DFT results

Task: estimate the DFT-PBE result for Zr₄VGaSb₂ (space group I4/mcm, No. 140).
Answer: volume 20 Å^3/atom

Task: estimate the DFT (r2SCAN) result for MnFe₂P₂ (space group I4/mmm, No. 139).
Answer: volume 12 Å^3/atom

Q: What does DFT (r2SCAN) give for LaOs₄B₄ (space group P4₂/n, No. 86)?
A: The volume is 13 Å^3/atom.

Task: estimate the DFT (r2SCAN) result for NaZnN (space group P-6m2, No. 187).
Answer: volume 14 Å^3/atom

Task: estimate the DFT (r2SCAN) result for La₂Pt₂Sn (space group P4/mbm, No. 127).
Answer: volume 25 Å^3/atom

Q: What does DFT (r2SCAN) give for Li12Ba4La (space group P-6m2)?
A: The volume is 32 Å^3/atom.

Q: What does DFT (r2SCAN) give for Ba₂YInO₅ (space group Ima2, No. 46)?
A: The volume is 18 Å^3/atom.

Q: What does DFT-PBE give for GaSCl (space group Pmn2₁, No. 31)?
A: The volume is 28 Å^3/atom.

Task: estimate the r²SCAN+U result for VBrCl2 (space group P-1).
Answer: volume 26 Å^3/atom

Task: estimate the HSEsol result for MgS₂ (space group Pa-3, No. 205).
Answer: volume 18 Å^3/atom

Task: estimate the DFT (r2SCAN) result for Rb₄PdC₁₆Cl₆ (space group Cm, No. 8).
Answer: volume 19 Å^3/atom

Task: estimate the r²SCAN+rVV10 result for GdZn₂ (space group Imma, No. 74).
Answer: volume 20 Å^3/atom

Q: What does DFT (r2SCAN) give for LiAgO₂ (space group Pmmm, No. 47)?
A: The volume is 12 Å^3/atom.

Experiment gives CsSn (I41/acd) a volume of 45.51 Å³/atom (295 K, diffraction).
Q: What does DFT (r2SCAN) give for CsSn (space group C2/c)?
A: The volume is 49 Å^3/atom.

Q: What does DFT (r2SCAN) give for La2AlGe2 (space group Cmcm)?
A: The volume is 25 Å^3/atom.

Q: What does r²SCAN+rVV10 give for NaCu3S2 (space group C2/m)?
A: The volume is 16 Å^3/atom.

Task: estimate the r²SCAN+rVV10 result for GeSb₄Te₄ (space group P-3m1, No. 164).
Answer: volume 31 Å^3/atom

Task: estimate the DFT (r2SCAN) result for Sc₅CAs₃ (space group P6₃/mcm, No. 193).
Answer: volume 18 Å^3/atom

Q: What does r²SCAN+D4 give for Hg₃F₂ (space group I4/mmm, No. 139)?
A: The volume is 22 Å^3/atom.

Q: What does DFT (r2SCAN) give for LaPtAl (space group P4/nmm, No. 129)?
A: The volume is 22 Å^3/atom.

Task: estimate the DFT-PBE result for LiCa₂Pd (space group Fm-3m, No. 225).
Answer: volume 25 Å^3/atom

Q: What does r²SCAN+U give for Cu₄FeCr₃O₈ (space group R-3m, No. 166)?
A: The volume is 11 Å^3/atom.

Q: What does DFT (r2SCAN) give for cubic rubidium hexafluorotitanate(IV)?
A: The volume is 18 Å^3/atom.

Task: estimate the r²SCAN+rVV10 result for TlAgHgO2 (space group C2/c) (no spin).
Answer: volume 18 Å^3/atom